- BaZn₂As₂O₈ in P2₁/c, monoclinic, barium-on-zinc antisite, 4e site, x = 0.43, y = 0.08, z = 0.72, in the growth limit that most favours the defect: r2SCAN with HSE06 band edges (remark: further charges may be stable) formation energy (EF = Eg/2) 1.65 eV
- Sr-La-Rh compound Sr₂LaRh in P4/nmm, tetragonal: r2SCAN net magnetic moment μ 0.0 μB/atom
- Fe-Co compound FeCo₃ in Imma, orthorhombic: r2SCAN with spin–orbit coupling magnetic anisotropy energy density 0.14 MJ/m³, E_MCA 0.0098 meV per magnetic atom, anisotropy field 0.16 T, hardness parameter κ 0.19, theoretical (BH)_max 262 kJ/m³
- ordered SnTe₀.₅Se₀.₅ in R3̄m, rhombohedral: r2SCAN+rVV10 zz component of the Sn electric-field-gradient tensor in its principal axis system -0.14 ×10²¹ V/m², ηQ(Sn) 0.00
- Zn₄P₆ON₁₂ in I4̄3m, cubic, at 300 kelvin: r2SCAN percentage contribution of four-phonon processes to the scattering of heat-carrying phonons 5, percentage of κ_lat carried by phonon coherences 1
- FeOF in Pmn21: r2SCAN with spin–orbit coupling orbital moment μL of Fe for spins parallel to the a axis 0.015 μB, orbital moment μL of O for spins parallel to the a axis -0.002 μB, Fe orbital moment for magnetization along the b axis 0.016 μB, O orbital moment for magnetization along the b axis 0.002 μB
- radium gadolinium osmium oxide (Ra₂GdOsO₆) in Fm3̄m, cubic: r2SCAN with spin–orbit coupling Gd orbital moment for magnetization along the c axis 0.034 μB, Os orbital moment for magnetization along the c axis -0.079 μB, Gd orbital moment for magnetization along [110] 0.016 μB, Os orbital moment for magnetization along [110] -0.078 μB, O orbital moment for magnetization along [110] 0.008 μB
- potassium arsenide (K₃As) in P6₃/mmc, hexagonal: r2SCAN with spin–orbit coupling (remark: The undoped crystal's own electrons and holes change the coefficient by 10 μV/K or more up to 10¹⁹ per cm³ at 600 K and up to 10²⁰ at 900 K, and the second set's often at heavier doping and lower temperature too. Those values, of which some even have their sign reversed, hang on the gap, and on giving electrons and holes the same relaxation time. r2SCAN usually makes a gap too narrow. HSE06 gives these bands a gap of 0.71 eV; The holes are so heavy that they may hop rather than move in bands, which the calculation assumes) σa/τ (undoped, 300 K) 0.00022 ×10¹⁸ per Ω m s, intrinsic electrical conductivity in the c direction divided by the relaxation time at room temperature 0.00030 ×10¹⁸ per Ω m s
- BiSb₃Te₆ in Cm, monoclinic, electrons: HSE06 with spin–orbit coupling maximum power factor divided by relaxation time at 600 K 19 ×10¹⁰ W/(m K² s), maximum power factor divided by relaxation time at 900 K 33 ×10¹⁰ W/(m K² s)
- ZrNCl monolayer in contact with Cu(110): r2SCAN+rVV10 vacuum level shift on adding the 2D layer 0.167 eV
- La-Ir-Ga compound LaIrGa in Pnma, orthorhombic, 193Ir Mössbauer spectrum: r2SCAN Ir Mössbauer ΔEQ 4.85 mm/s, zz component of the Ir electric-field-gradient tensor in its principal axis system 31.1 ×10²¹ V/m², ηQ(Ir) 0.25
- NaHgAuSe2 in Pccm, 197Au Mössbauer spectrum: r2SCAN+rVV10 Au Mössbauer ΔEQ -5.79 mm/s, zz component of the Au electric-field-gradient tensor in its principal axis system -54.6 ×10²¹ V/m², ηQ(Au) 0.01
- rhombohedral LaAlO3 in R-3c, O vacancy: PBE0 double donor level (+2/+1) above Ev 3.91 eV, donor level (+1/0) above Ev 4.30 eV
- potassium sodium bismuth chloride (KNaBiCl₆) in P312, trigonal: r2SCAN+rVV10 ΔEf -1.5 eV per atom
- ZnZrO3 in R-3c, holes: HSE06 with spin–orbit coupling thermopower at room temperature for a doping level of 1e+18 cm⁻³ 673 uV/K, thermopower at room temperature for a doping level of 1e+19 cm⁻³ 474 uV/K, thermopower at room temperature for a doping level of 1e+20 cm⁻³ 280 uV/K, thermopower at room temperature for a doping level of 1e+21 cm⁻³ 122 uV/K
- La-Ag-Au compound La₃Ag₃Au₂ in P6̄2m, hexagonal: r2SCAN ηQ(La) 0.05
- Ta-V-Pt compound Ta₂V₃Pt in P6₃/mmc, hexagonal: r2SCAN zz component of the Pt electric-field-gradient tensor in its principal axis system -7.33 ×10²¹ V/m², ηQ(Pt) 0.00
- Cs-Au-Hg compound Cs₂Au₂Hg in C2/c, monoclinic: r2SCAN zz component of the Au electric-field-gradient tensor in its principal axis system -23.0 ×10²¹ V/m², ηQ(Au) 0.47
- Nb2VRu9 in P4/mmm: r2SCAN formation energy relative to the convex hull 81 meV/atom
- calcium silver manganese chloride (CaAgMnCl₆) in P3̄1c, trigonal: r2SCAN Curie transition temperature 255 K, bandwidth of the spin-wave dispersion 56 meV, spin-wave stiffness constant D 387 meV Å², exchange stiffness constant 2.9 pJ/m
- Sr-Ni-Ir-In compound Sr₂NiIrIn₄ in Amm2, orthorhombic: r2SCAN zz component of the Ir electric-field-gradient tensor in its principal axis system 15.3 ×10²¹ V/m², ηQ(Ir) 0.01
- RbCuZrSe3 in Cmcm, on the r2SCAN+rVV10 structure: G0W0 from r2SCAN computed band-gap energy 1.2 eV [experiment: band gap 0.95 eV (diffuse reflectance)]
- ErGa2 on β-Ga2O3(001): r2SCAN interface energy -0.74 J m-2
- La4AuAl in P21/m, 197Au Mössbauer spectrum: r2SCAN Au Mössbauer ΔEQ 3.54 mm/s, zz component of the Au electric-field-gradient tensor in its principal axis system 32.2 ×10²¹ V/m², ηQ(Au) 0.48